Computed values

In experiments on unstrained CdO (Fm-3m), the volume is 12.94 Å³/atom (diffraction). CdO (space group F-43m) (+1% biaxial strain in the (110) plane) was studied in DFT-PBEsol, where its cell volume per atom equals 16 Å3/atom. trigonal carbon dioxide (space group P3$_1$21, trigonal) was studied in HSE03, where its calculated minimum direct energy gap equals 8.327 eV.